Simulation summary

formula  space group  case  experiment  theory  remark  result
Fe2MnCoPd2Ni2  Pmmm  1 + 1 superlattice  -  DFT (LDA)  doubtful: it includes the strain energy of another functional's geometry  formation energy from the elements 0.1 eV atom⁻¹
titanium ditelluride  -  isolated sheet, parallel-stacked bilayer with Te directly above non-interfacial Te  -  PBE+D3(BJ)  -  electron work function 4.8 eV
GaInAlSb<sub>3</sub>  Pmn2<sub>1</sub>, No. 31  superlattice with 2/2 periodicity  -  DFT-PBE  -  formation energy from the elements -0.1 eV atom⁻¹
Sb2FeGaO6  R3  -  -  HSE03  not the ground state  net magnetization 0.5 μ_B/atom
MoTiN<sub>2</sub>  P-6m2, No. 187  -  -  DFT-PBEsol  -  a-axis lattice constant 2.841 Å; cell length c 5.528 Å; calculated density 7.386 g/cm3; avg. NN distance r<sub>NN</sub> 2.137 Å; average distance d<sub>avg</sub> from Ti to the 6 nearest atoms 2.161 Å
4H-zinc selenide  -  -  ZnSe (F-43m): volume 22.55 Å³/atom (diffraction)  PET-OMAD-S (machine-learned potential)  -  atomic volume 22 Å^3/atom
Mo<sub>4</sub>NbTaTi<sub>2</sub>  P2<sub>1</sub>/m, No. 11  superlattice with 2/2 periodicity  -  LDA+SOC  doubtful: it includes the strain energy of another functional's geometry  formation energy from the elements -0.1 eV atom⁻¹
RuNiGeSi  Pm  -  -  MACE-MPA-0 (machine-learned potential)  -  atomic volume 14 Å^3/atom
chromium disulfide  I-42d, No. 122  -  -  DFT-PBE  -  net magnetization 0.7 μ_B/atom
ZrBr2Cl2  P2  2 + 2 superlattice  -  PBE+D3(BJ)  -  atomic volume 30 Å^3/atom
Hf<sub>2</sub>LaKO<sub>6</sub>  P4/mmm, No. 123  -  -  MACE-MPA-0+D3(BJ) (machine-learned potential)  -  elastic stiffness constant C<sub>44</sub> 77.65 GPa; highest Gamma-point phonon wavenumber of the calculated cell 787.1 cm-1; Poisson's ratio ν<sub>H</sub> in the Hill approximation 0.280; polycrystalline longitudinal sound velocity 6.297 km s⁻¹; polycrystalline shear wave velocity 3.484 km s⁻¹; Θ<sub>D</sub> (elastic) 481.8 K
Cs4LiAgBi2  C2/m  1 + 1 superlattice  -  MS2  doubtful: it includes the strain energy of another functional's geometry  formation energy from the elements -0.4 eV atom⁻¹
BaMnO6SrW  #166  2 + 2 superlattice  -  DFT-PBEsol  -  net magnetization 0.4 μ_B/atom
Zn<sub>2</sub>SeTe  P-4m2, No. 115  -  -  DFT-PBEsol  -  hole effective mass m<sub>h</sub>* harmonically averaged over directions 0.188 m0
GaSe  -  sheet, two layers, turned 180°, Se over Se  -  revPBE+D3(BJ)  -  conduction band minimum below the vacuum level 3.7 eV
Cs2Se  Fm-3m  -  -  DFT-PBEsol  -  atomic volume 48 Å^3/atom
ZnPdTiHf  P4mm, No. 99  superlattice with 1/1 periodicity  -  MACE-MPA-0 (machine-learned potential)  -  formation energy from the elements -0.4 eV atom⁻¹
4H-zinc sulfide  -  -  volume 19.81 Å³/atom (4-layer polytype, diffraction)  DFT (LDA)  -  atomic volume 19 Å^3/atom
GaInTe<sub>2</sub>  -  isolated sheet  -  PBE+D3(BJ)  doubtful  VBM depth below vacuum 5.3 eV
SnGeSi<sub>4</sub>  I-4m2, No. 119  superlattice with 1/1 periodicity  -  PET-OMat-S (machine-learned potential)  -  polycrystalline shear wave velocity 3.537 km s⁻¹; Θ<sub>D</sub> (elastic) 409.2 K
Ce<sub>2</sub>TeI<sub>2</sub>  -  isolated sheet, parallel bilayer, I-on-Te stacking  -  LDA (VWN)  -  net magnetization 0.4 μ_B/atom
Ni2Mn2SeSTe2  P3m1  1 + 1 superlattice  -  HSE03  doubtful  net magnetization 0.8 μ_B/atom
NaLiNb2O6  R3  2 + 2 superlattice  -  HSE06@PBE  -  computed E<sub>gap</sub> 5.1 eV
vanadium ditelluride  -  isolated sheet, parallel bilayer, Te-on-V stacking  -  DFT (LDA)  -  net magnetization 0.0 μ_B/atom
BST50  Pmm2, No. 25  superlattice with 2/2 periodicity  -  DFT-PBE  -  calculated density 5.418 g/cm3; avg. NN distance r<sub>NN</sub> 2.074 Å; a-axis lattice constant 3.956 Å; lattice parameter b 15.82 Å; cell length c 4.079 Å; average distance d<sub>avg</sub> from Ba to the 12 nearest atoms 2.852 Å
M'-yttrium tantalate  -  -  -  RPBE  doubtful  electron effective mass m* 1.75 m0
GaInS<sub>2</sub>  -  isolated sheet  -  HSE06@PBE  -  computed E<sub>gap</sub> 2.8 eV
CoMnY  Imma, No. 74  -  -  DFT-PBE  -  density of states within about 0.4 eV of the Fermi energy 1.042 states/eV per atom; spin polarization around the Fermi energy -9.24 %; maximum atom-resolved spin moment 2.411 μB
Mn2CuCoSnGe  P3m1  2 + 2 superlattice  -  DFT-PBE  -  atomic volume 14 Å^3/atom
WSeTe  -  sheet  -  PBE+D3(BJ)  -  computed lowest direct bandgap 1.482 eV
Ti<sub>2</sub>ZrHfSi<sub>2</sub>Ge<sub>2</sub>  Pm, No. 6  superlattice with 1/1 periodicity  -  DFT-PBE  -  formation energy from the elements -0.7 eV atom⁻¹
TlGaSeTe  -  sheet  -  DFT (LDA)  -  density of states within about 0.2 eV of the Fermi energy 0.085 states/eV per atom